{"compound": "In3Ga2P2Sb3", "space_group": "R3m", "system": "+1% [0001] uniaxial strain, lateral dimensions fixed", "method": "PBEsol", "lowest q = 0 optical phonon frequency ν_opt (minus sign if imaginary) [cm-1]": 27.13}
{"compound": "Ni2In-type calcium fluoride", "method": "PET-MAD-S 1.6 (machine-learned potential)", "V/N [Å3/atom]": 12, "observed": "CaF2 (Fm-3m): volume 13.59 Å³/atom (diffraction)"}
{"compound": "Al3InPAsSb2", "space_group": "Cm", "method": "r2SCAN", "calculated density [g cm⁻³]": 4.244, "nearest-neighbor distance averaged over all atoms [Å]": 2.514, "a-axis lattice constant [Å]": 14.11, "lattice constant b [Å]": 4.209, "c-axis lattice parameter [Å]": 7.293, "lattice angle β of the conventional cell [°]": 99.91}
{"compound": "In4As3Bi", "space_group": "Amm2", "method": "GFN1-xTB (tight binding)", "remark": "without LO-TO splitting", "highest-frequency Γ mode without LO–TO splitting [cm-1]": 207}
{"compound": "Hf2Sn", "space_group": "I4/mcm", "method": "OFR2", "V/N [Å3/atom]": 22}
{"compound": "V2Co3", "space_group": "I4/mmm", "system": "at p = 16 GPa", "method": "r2SCAN", "net magnetization [Bohr magnetons per atom]": 0.4}
{"compound": "Co2FeSi", "space_group": "Fm-3m", "system": "+2.25% isotropic strain within the (001) plane", "method": "LDA", "lowest q = 0 optical phonon frequency ν_opt (minus sign if imaginary) [cm-1]": 139.0}
{"compound": "Rb2VMnF6", "space_group": "Fm-3m", "method": "HSE06", "theoretical bandgap energy [eV]": 3.6}
{"compound": "AgInGa4S4Se4", "space_group": "P-42m", "system": "+0.75% shear strain between [110] and [001]", "method": "r2SCAN", "lowest q = 0 optical phonon frequency ν_opt (minus sign if imaginary) [cm-1]": 38.61}
{"compound": "VIr", "space_group": "P4/mmm", "system": "on the lattice of VNi", "method": "LDA", "theoretical bandgap energy [eV]": 0.0}
{"compound": "Ge2Sn2TeSSe2", "space_group": "Cm", "method": "HSE06", "theoretical bandgap energy [eV]": 0.4}
{"compound": "AuInGe2O6", "space_group": "R3", "method": "LDA", "D(E) averaged from about 0.2 eV below to about 0.2 eV above EF [states/eV per atom]": 0.294}
{"compound": "Sr2ScSbO6", "space_group": "R-3", "method": "r2SCAN", "lowest q = 0 optical phonon frequency ν_opt (minus sign if imaginary) [cm-1]": 15.36, "mean high-frequency relative permittivity": 3.895, "long-wavelength refractive index n∞ averaged over polarisation directions": 1.974, "double refraction (ne − no)": -0.017}
{"compound": "Pb2Cd2S3Te", "space_group": "Pm", "system": "+3% [010] uniaxial strain", "method": "r2SCAN", "lowest q = 0 optical phonon frequency ν_opt (minus sign if imaginary) [cm-1]": 24.08, "mean high-frequency relative permittivity": 7.723, "long-wavelength refractive index n∞ averaged over polarisation directions": 2.779}
{"compound": "Mg2CdZnSe4", "space_group": "Amm2", "method": "PET-OMAD-S (machine-learned potential)", "G_VRH [GPa]": 15.94, "VRH-averaged elastic modulus E [GPa]": 43.21, "Voigt-Reuss-Hill Poisson ratio ν_VRH": 0.355, "longitudinal wave velocity of the polycrystalline aggregate [km/s]": 4.023, "polycrystalline transverse sound velocity [km/s]": 1.907, "elastic Debye temperature θD [K]": 216.5}
{"compound": "SrMg5Te6", "space_group": "C2/m", "method": "B1WC", "theoretical smallest valence-to-conduction band gap at the same k-point [eV]": 2.231}
{"compound": "SrCa3Zn2", "space_group": "P4mm", "method": "PBEsol", "K0 [GPa]": 25}
{"compound": "Cs2Na2HgSb2", "space_group": "R-3m", "method": "DD-PBE0", "theoretical smallest valence-to-conduction band gap at the same k-point [eV]": 1.650}
{"compound": "Hg5S3SeTe", "space_group": "Imm2", "method": "PBEsol", "V/N [Å3/atom]": 28}
{"compound": "PtPdCo3Ni", "space_group": "R3m", "method": "r²SCAN+rVV10", "D(E) averaged from about 0.4 eV below to about 0.4 eV above EF [states/eV per atom]": 0.927, "spin polarisation of the electronic states near the Fermi level [%]": -71.79, "largest single-site spin moment (m_max) [μB]": 2.069}
{"compound": "ZrCuGe2", "space_group": "P4/nmm", "method": "HSE12s", "V/N [Å3/atom]": 16}
{"compound": "SnS2 (tin disulfide)", "space_group": "Pna21", "method": "LDA", "theoretical smallest valence-to-conduction band gap at the same k-point [eV]": 1.662, "observed": "SnS2 (CdI2 type, P-3m1): smallest direct gap 2.88 eV (single crystal, forbidden direct transitions, optical absorption)"}
{"compound": "TaW3N4", "space_group": "Cmm2", "method": "r²SCAN+D3(BJ)", "D(E) averaged from about 0.2 eV below to about 0.2 eV above EF [states/eV per atom]": 0.439}
{"compound": "BeCdSn2Sb3As", "space_group": "Cm", "method": "LDA", "remark": "doubtful: it includes the strain energy of another functional's geometry", "enthalpy of mixing ΔH_mix from the I-42m end members BeCdSn2As4 and BeCdSn2Sb4 [meV/atom]": 8.910}